We ran GGA-PBE on magnesite (MgCO3) (R-3c, no. 167) ((0001) biaxial strain, ε∥ = +3%, ε⊥ = 0) and found that its wavenumber of the lowest-lying optical phonon at the Brillouin zone centre (negative if imaginary) is 180.9 1/cm, its orientationally averaged electronic relative permittivity εr,∞ is 2.726, its polarization-averaged long-wavelength refractive index is 1.651 and its birefringence (ne − no) is -0.205. As measured, unstrained MgCO3 (calcite type, R-3c) has a refractive index of 1.634 (geometric mean of ordinary (twice) and extraordinary indices). As measured, unstrained MgCO3 (magnesite, R-3c) has a size of the birefringence of 0.2 (at 589 nm).

We ran MACE-MPA-0 (machine-learned potential) on InAlS3 (R-3c, no. 167) and found that its wavenumber of the lowest-lying optical phonon at the Brillouin zone centre (negative if imaginary) is -79.85 1/cm.

We ran GGA-PBE on K2Be2AsBi (P-6m2) (remark: doubtful) and found that its wavenumber of the lowest-lying optical phonon at the Brillouin zone centre (negative if imaginary) is 45.94 1/cm.

We ran PBE+D3 on InAlPAs (R3m, no. 160) (sheared by +6.75% between the [1-100] and [0001] axes) and found that its wavenumber of the lowest-lying optical phonon at the Brillouin zone centre (negative if imaginary) is 63.16 1/cm.

We ran SevenNet-0 (machine-learned potential) on GaAlN2 (P3m1) and found that its wavenumber of the lowest-lying optical phonon at the Brillouin zone centre (negative if imaginary) is 179.9 1/cm.

When Ga2Al2P3As (Pm, no. 6) ((100) biaxial strain, ε∥ = +3.6%, ε⊥ = 0) is calculated with GGA-PBEsol, the wavenumber of the lowest-lying optical phonon at the Brillouin zone centre (negative if imaginary) is 78.11 1/cm.

We ran PBE+D3(BJ) on Al4Se3S (P3m1, no. 156) ((0001) in-plane biaxial strain of -1%) and found that its wavenumber of the lowest-lying optical phonon at the Brillouin zone centre (negative if imaginary) is 23.25 1/cm.

We ran revPBE on t-Te (+0.8% uniaxial deformation along [1-100]) (remark: doubtful: the differences between the cells may be largely numerical noise or rounding) and found that its wavenumber of the lowest-lying optical phonon at the Brillouin zone centre (negative if imaginary) is 69.33 1/cm.

We ran PET-MAD-S 1.6 (machine-learned potential) on Ta2I (C2/m, no. 12) and found that its wavenumber of the lowest-lying optical phonon at the Brillouin zone centre (negative if imaginary) is 59.49 1/cm.

When Mg2Co3Ni3C2 (P-4m2, no. 115) is calculated with PET-OMat-S (machine-learned potential), the wavenumber of the lowest-lying optical phonon at the Brillouin zone centre (negative if imaginary) is 110.3 1/cm.

We ran DFT-LDA on an atomically thin sheet of Mo2SeS3 (biaxial in-plane strain ε = +1.6%) and found that its wavenumber of the lowest-lying optical phonon at the Brillouin zone centre (negative if imaginary) is 135.6 1/cm.

When Ge7Si3 (R3m, no. 160) is calculated with GFN1-xTB (tight binding), the wavenumber of the lowest-lying optical phonon at the Brillouin zone centre (negative if imaginary) is 42.90 1/cm.

We ran RPBE+D3 on LiF ((001) in-plane biaxial strain of +0.5%) and found that its wavenumber of the lowest-lying optical phonon at the Brillouin zone centre (negative if imaginary) is 234.0 1/cm, its orientationally averaged electronic relative permittivity εr,∞ is 1.992, its polarization-averaged long-wavelength refractive index is 1.411 and its birefringence (ne − no) is 0.000. When unstrained LiF (Fm-3m) is measured, the electronic permittivity is 1.96 and the refractive index is 1.392 (single crystal, average index).

When Ge9Si (R3m, no. 160) is calculated with GGA-PBE, the wavenumber of the lowest-lying optical phonon at the Brillouin zone centre (negative if imaginary) is 45.24 1/cm.

When AlPt2 (I4/mmm, no. 139) is calculated with AM05, the wavenumber of the lowest-lying optical phonon at the Brillouin zone centre (negative if imaginary) is 81.07 1/cm.

When PtAl2 (Fm-3m, no. 225) (in the PtIn2 lattice) is calculated with GGA-PBEsol, the wavenumber of the lowest-lying optical phonon at the Brillouin zone centre (negative if imaginary) is 113.9 1/cm.

When rutile NiF2 (P42/mnm) (+1.6% biaxial strain in the (001) plane) is calculated with PBEsol+U, the wavenumber of the lowest-lying optical phonon at the Brillouin zone centre (negative if imaginary) is 60.43 1/cm.

When In2AlAs2Sb (P3m1, no. 156) is calculated with GGA-PBEsol, the wavenumber of the lowest-lying optical phonon at the Brillouin zone centre (negative if imaginary) is 29.28 1/cm.

We ran GGA-PBE on AlBN2 (P3m1, no. 156) ((0001) in-plane biaxial strain of -1.2%) and found that its wavenumber of the lowest-lying optical phonon at the Brillouin zone centre (negative if imaginary) is 303.9 1/cm and its orientationally averaged electronic relative permittivity εr,∞ is 4.910.

When half-Heusler YPtBi (+2% uniaxial deformation along [111]) is calculated with PET-MAD-S 1.6+D3(BJ) (machine-learned potential), the wavenumber of the lowest-lying optical phonon at the Brillouin zone centre (negative if imaginary) is 107.4 1/cm.

We ran MACE-MPA-0 (machine-learned potential) on NaOsCa2O6 (Fm-3m, no. 225) and found that its wavenumber of the lowest-lying optical phonon at the Brillouin zone centre (negative if imaginary) is -229.6 1/cm.

We ran GGA-PBEsol on GaAl2Sb3 (I-4m2) (-1% uniaxial strain along [001]) and found that its wavenumber of the lowest-lying optical phonon at the Brillouin zone centre (negative if imaginary) is 54.73 1/cm.

We ran GGA-PBEsol on K2WO4 (C2/m, no. 12) ((001) biaxial strain, ε∥ = +1.6%, ε⊥ = 0) and found that its wavenumber of the lowest-lying optical phonon at the Brillouin zone centre (negative if imaginary) is 28.09 1/cm.

When CuAlTe2 (I-42d, no. 122) (+2.4% strain along [110], no Poisson relaxation) is calculated with GGA-PBE, the wavenumber of the lowest-lying optical phonon at the Brillouin zone centre (negative if imaginary) is 58.04 1/cm.